Simulation summary

ZrNbP in P6₃mc, hexagonal | r²SCAN | volume: 19 Å³/atom [experiment: ZrNbP (Pnma): volume 17.08 Å³/atom (diffraction)]
α-sodium disulphide | r²SCAN | volume: 22 Å³/atom [experiment: Na2S2 (R-3m): volume 26.23 Å³/atom (diffraction)]